bare Si0.75Ge0.25(001)-2×1 surface, reaction PH3(g) → PH2* + H* (dissociative adsorption) at the two atoms of one dimer (bare Si and bare Si), 2.41 nm² slab cell by transition-state theory on r2SCAN+rVV10 (remark: this method missed its lab check on barriers; one random arrangement of the alloy) -> base-10 logarithm of the per-site rate (s⁻¹, per free site) of barrier crossing from the gas at 1 Torr and 800 °C 4.7, base-10 logarithm of the per-site rate (s⁻¹, per free site) of barrier crossing from the gas at 1 Torr and 1000 °C 4.4, log10 of the rate coefficient in s⁻¹ for crossing the barrier out of the adsorbed state at 400 °C 6.6, log10 of the rate coefficient in s⁻¹ for crossing the barrier out of the adsorbed state at 600 °C 8.0, log10 of the rate coefficient in s⁻¹ for crossing the barrier out of the adsorbed state at 800 °C 8.8, log10 of the rate coefficient in s⁻¹ for crossing the barrier out of the adsorbed state at 1000 °C 9.4
the gas-phase dissociative electron attachment e⁻ + VO → V + O⁻ by B2GP-PLYP-D3(BJ)//ωB97X-D3(BJ) (remark: not checked against measurements; a ground state's spin is unsure) -> thermochemical threshold at 0 K 5.06 eV
a-InSnZnO_x (In:Sn:Zn = 1:1:1) by r²SCAN (remark: a learned potential made the glass; not checked against measurements) -> proportion of O atoms with CN = 2 1 %, proportion of O atoms with CN = 3 49 %, proportion of O atoms with CN = 4 51 %, proportion of O atoms with CN = 5 0 %
silicon (Si), Pt at an interstitial site, charge +1, spin 1/2, about C2h symmetry, nucleus: Si with 4 Si at 2.36 to 2.37 Å, 5.96 Å from the atom with the most spin, mean of 4 alike by r2SCAN on HSE06 geometries (remark: probably depends on the cell's size) -> N↑ − N↓ in the atom's Voronoi cell 0.012 electrons
clean (0001) surface of ruthenium, reaction [C4H9S]* + Ru(EtCp)(NC4H4) → EtCp* + [C4H9S]Ru(NC4H4) (Ru(EtCp)(NC4H4) = (ethylcyclopentadienyl)(pyrrolyl)ruthenium) at a full inhibitor layer of butanethiol (bound by BuSH → C4H9S* + ½ H2; 5.7 per nm²), less one molecule per cell,, supercell area 1.57 nm², p_gas = 10 Pa by transition-state theory on rev-vdW-DF2//r2SCAN+rVV10 (remark: not checked against measurements; an inhibitor lifts off the surface, over an unknown barrier; from a constrained structure, not a true saddle; includes a rearrangement of the surface; the final products' energy is unknown; the top may be a constrained point on the way into the layer; with estimated vibrations) -> log10 of the site-normalized net reaction rate in s⁻¹ at 150 °C, with competing channels neglected -31.9, log10 of the site-normalized net reaction rate in s⁻¹ at 250 °C, with competing channels neglected -26.1, log10 of the site-normalized net reaction rate in s⁻¹ at 350 °C, with competing channels neglected -22.0
gaseous Ru(Me-amd)2(CO)2⁻, doublet, anion of: dicarbonylbis(N,N'-dimethylacetamidinato)ruthenium by ωB97X-D3(BJ) -> zero-point energy EZP 7.570 eV
Si2N2O (Cmc21), P on Si's site, charge 0, spin 1/2, about C1 symmetry, nucleus: N with 1 P at 1.70 Å and 2 Si at 1.73 to 1.75 Å, 1.7 Å from the atom with the most spin by DD-PBE0 on HSE06 geometries (remark: this charge is never the stable one) -> ¹⁴N isotropic hyperfine coupling constant 23.9 MHz, axial part b of the ¹⁴N hyperfine interaction (A∥ = a_iso + 2b) 1.97 MHz, CQ(¹⁴N) -3.05 MHz, N↑ − N↓ in the atom's Voronoi cell 0.046 electrons
reaction Al(N(CH3)2)3* → Al(N(CH3)2)2* + N(CH3)2* on Al-terminated γ-TiAl(110) by rev-vdW-DF2 (remark: this method missed its lab check) -> transition-state energy relative to the adsorbed reactant 0.60 eV, transition-state energy referenced to the vapour-phase reactant -2.11 eV
Au2InGa2 (P6_3/mmc), (0001) surface orientation, [11-20] transport direction, no grain boundaries, purely diffuse surface scattering by r2SCAN + a Boltzmann size-effect model (remark: not checked against measurements; its bulk resistivity comes from a calculation that missed its lab check) -> square-wire resistivity at 295 K and 5 nm linewidth 28.7 μΩ·cm, square-wire resistivity at 295 K and 10 nm linewidth 19.0 μΩ·cm, square-wire resistivity at 295 K and 20 nm linewidth 14.1 μΩ·cm
one Re adatom on unsupported graphene with a four-atom hole (a C and its three first neighbours) whose 6 dangling bonds are each passivated by one H, where the adatom comes to rest by r2SCAN+rVV10 (remark: this method missed its lab check) -> atom-to-midplane distance of the sheet 1.32 Å
layered hexagonal (held flat) Al0.75Sc0.25N with Be on 6.25% of the cation sites and compensating vacancies on 2.08% of the N sites, stress-free, one quasi-random Al33Sc12Be3N47 cell by r2SCAN+rVV10 (remark: not checked against measurements) -> total energy relative to the wurtzite structure 119.4 meV per formula unit
hydroxylated monoclinic HfO2(-111), with 2.3 terminal OH and 2.3 bridging OH per nm², C atom (in C10H24MoN3; bonded to N and 3 C; C-N 1.44 Å, C-C 1.53 to 1.54 Å) of the adsorbed product of the step O-H* + Mo(NtBu)2(NMe2)2 → O-Mo(NtBu)2(NMe2)* + HNMe2, coverage 0.76 per nm² by r2SCAN on r2SCAN+rVV10 geometries (remark: the product may have lower forms) -> Bader atomic charge q(C) in the electronic ground state 0.46 e, final-state Bader charge of C, including the core-hole charge -0.67 e, ΔN_Bader of the adsorbate (core-hole state minus ground state, overestimates charge transfer) 0.20
isolated neutral Cr–Br atom pair, sign convention: + for a positive Br end, state: lowest found by scalar-relativistic r2SCAN -> electric dipole moment at an internuclear distance of 1.2 Å -0.33 D, electric dipole moment at an internuclear distance of 1.3 Å -1.01 D, electric dipole moment at an internuclear distance of 1.4 Å -1.38 D, electric dipole moment at an internuclear distance of 1.5 Å -1.66 D, electric dipole moment at an internuclear distance of 1.6 Å -1.93 D, electric dipole moment at an internuclear distance of 1.8 Å -2.54 D
B2 RuAl (Pm-3m) by optB88-vdW//rev-vdW-DF2 -> E_form -0.65 eV per atom [expt.: formation enthalpy = -124 kJ/mol, or -0.643 eV per atom (give or take 0.017, by direct synthesis calorimetry)]
Al-substituted 3C-SiC (F-43m, 1.56% of the Si sublattice, dopant concentration 7.6×10²⁰ cm⁻³), periodic dopants in charge state q = 0, undoped lattice parameters from r2SCAN, w/o SOC by LAK on r2SCAN geometries (remark: the same calculation in HSE06 missed its lab check) -> theoretical band gap change of the undoped host at the same hole concentration in a jellium background 0.021 eV, m*_opt (undoped host + jellium, same hole concentration) 0.693 m_e, ħω_p (unscreened, undoped host with jellium background, equal hole density) 1.23 eV
Co-decorated Σ7(321)/[-111] STGB in bcc-W, solute in place of W, solute density per area 5.32 nm⁻² by LDA + Landauer transport (remark: the same calculation in r2SCAN missed its lab check on pure metals' clean boundaries; the solute changed the boundary's structure; what a magnetic solute adds depends strongly on the functional; the functionals differ on the solute's moment; may not be converged; its magnetic state is unsure) -> RA_↑ 2.83 fΩ m², spin-resolved specific resistance (spin down) 2.83 fΩ m²